Calculated properties

formula; space group; system; method; remark; result; experimental value
La2NiRu2; #71; -; r²SCAN; -; "modulus of elasticity in shear 24.2 GPa; Young's modulus (Y) 67.4 GPa; Poisson ratio (ν) 0.39; density 8.50 g/cm³; bulk modulus B 99.9 GPa; Ranganathan–Ostoja-Starzewski anisotropy index 1.7"; -
K2BaOsO5; #71; -; r²SCAN; -; "a-axis hole mass m_h,a 7.8 m₀; b-axis hole mass m_h,b 8.4 m₀; c-axis hole effective mass 40 m₀"; -
KGa(CO3)2; R-3; -; r²SCAN; -; "shortest C–O distance 1.28 Å; shortest Ga–O distance 1.97 Å; shortest K–O distance 2.70 Å"; -
Sc4TiRh5; #123; -; r²SCAN; -; "free-carrier plasma energy without interband screening 3.70 eV; lowest plasmon energy 10.90 eV; negative of the ratio of the real to the imaginary part of the permittivity at 633 nm 0.28; solar absorptivity of the opaque material 43 %; T_lum (film thickness 10 nm) 41 %; hyperbolic spectral bandwidth Δ(ħω) 0.00 eV"; -
TlCuIF2; #11; -; r²SCAN; -; "DOS effective mass m_d* of the conduction band 1.9 m₀; effective conduction band density of states (300 K) 6.8e+19 cm^-3; energy of the next same-spin conduction band above the lowest conduction band 0.00 eV; E_CBM(opposite spin) − E_CBM 3.22 eV; effective mass of holes 1.0 m₀; hole DOS effective mass 1.3 m₀"; -
Sc6SbP2Se3; #12; -; r²SCAN; metallic, and in good metals electrons carry most of the heat; "ratio of bulk to shear moduli (K/G) 1.51; longitudinal speed of sound 5.89 km/s; speed of sound (transverse waves) 3.49 km/s; mean sound velocity v_m 3.87 km/s; Debye temperature 419 K; glass limit of κ_lat 0.95 W m⁻¹ K⁻¹"; -
Na2Pd2PaS4; C2/m; -; r²SCAN; -; "shortest Pd–S distance 2.37 Å; shortest Pa–S distance 2.67 Å; shortest Na–S distance 2.90 Å"; -
Y4TeSe2S; #10; -; r²SCAN; -; "plasma energy 3.23 eV; rms electron group velocity at E_F 5.47 ×10⁵ m/s; product of electrical resistivity ρ and carrier mean free path λ 27.7 ×10⁻¹⁶ Ω m²; minimum unscreened plasma frequency 2.07 eV; ħω_p (max) 3.70 eV; ρλ product along the best axis 21.6 ×10⁻¹⁶ Ω m²"; -
SrMn3(AsO4)3; #74; -; r2SCAN+U; -; "DOS effective mass m_d* of the conduction band 1.7 m₀; effective conduction band density of states (300 K) 5.5e+19 cm^-3; energy of the next same-spin conduction band above the lowest conduction band 0.82 eV; effective mass of holes 5.9 m₀; hole DOS effective mass 9.8 m₀; effective density of states in the valence band at room temperature 7.7e+20 cm^-3"; -
Ca8As5At; #82; -; r2SCAN+rVV10; -; "average Bader volume of Ca 14.8 Å^3; average Bader volume of As 41.3 Å^3; average Bader volume of At 44.8 Å^3"; -
AgCdGaTe3; Cm; -; r2SCAN+rVV10; -; electron band mass 0.09 m₀; -
1T-TiTe2; P-3m1; -; r2SCAN+rVV10; -; mean imaginary dielectric constant ε₂ due to interband transitions at wavelengths of 800 to 2500 nm 22; -
Na2Mg3SnAs4; #8; -; r2SCAN+rVV10; -; "computed min. direct gap 0.10 eV; computed fundamental gap including spin–orbit effects 0.06 eV"; -
Pd3BiAs; #71; -; r²SCAN; -; "free-carrier plasma energy without interband screening 4.30 eV; lowest bare plasma energy over all polarisations 4.02 eV; lowest plasmon energy 16.34 eV; negative of the ratio of the real to the imaginary part of the permittivity at 633 nm 0.42; solar absorptivity of the opaque material 35 %; T_lum (film thickness 10 nm) 27 %"; -
ScTaGe; #129; -; r²SCAN; -; bulk modulus B_0 127 GPa; -
Tl2Sc2UTe6; #12; -; r2SCAN+rVV10; -; "average Bader volume of Tl 32.2 Å^3; average Bader volume of Sc 12.0 Å^3; average Bader volume of U 22.6 Å^3; average Bader volume of Te 43.8 Å^3"; -
Ta5Nb4Pt; #123; -; r²SCAN; -; "average Bader volume of Ta 17.6 Å^3; average Bader volume of Nb 16.9 Å^3; average Bader volume of Pt 21.3 Å^3"; -
Y3RuIn3Sn2; #189; -; r²SCAN; -; "reflectance dip wavelength 570 nm; minimum reflectance of the dip 46 %"; -
Ta5Ru6Sn; P2/m; 99Ru Mössbauer spectrum; r²SCAN; -; mean isomer shift δ with respect to metallic ruthenium -0.15 mm/s; -
BaSiTeO6; #149; -; r²SCAN; -; "DOS effective mass m_d* of the conduction band 0.59 m₀; effective conduction band density of states (300 K) 1.1e+19 cm^-3; energy separation between the two lowest conduction bands 2.60 eV; effective mass of holes 5.1 m₀; hole DOS effective mass 16 m₀; effective density of states in the valence band at room temperature 1.6e+21 cm^-3"; -
Ba3GaSb3; Pnma; -; r2SCAN+rVV10; -; "ΔE_hull 54 meV atom⁻¹; cohesive energy E_c 3.65 eV/atom; density 5.35 g/cm³; formation energy per atom including spin-orbit coupling -1.072 eV/atom"; Ba3GaSb3 (orthorhombic, Pnma): density 5.28 g/cm³ (calculated from X-ray cell)
silver gallium disulfide; #31; -; r²SCAN; -; V/N 22 Å3/atom; AgGaS2 (I-42d): volume 21.15 Å³/atom (diffraction)
Li2CuTaS4; Pmn21; -; r²SCAN; -; "ΔE_hull 41 meV atom⁻¹; cohesive energy E_c 4.48 eV/atom; density 3.89 g/cm³; formation energy per atom including spin-orbit coupling -1.123 eV/atom"; -
Ca2Pd2Ga3; #12; -; r²SCAN; -; V/N 20 Å3/atom; -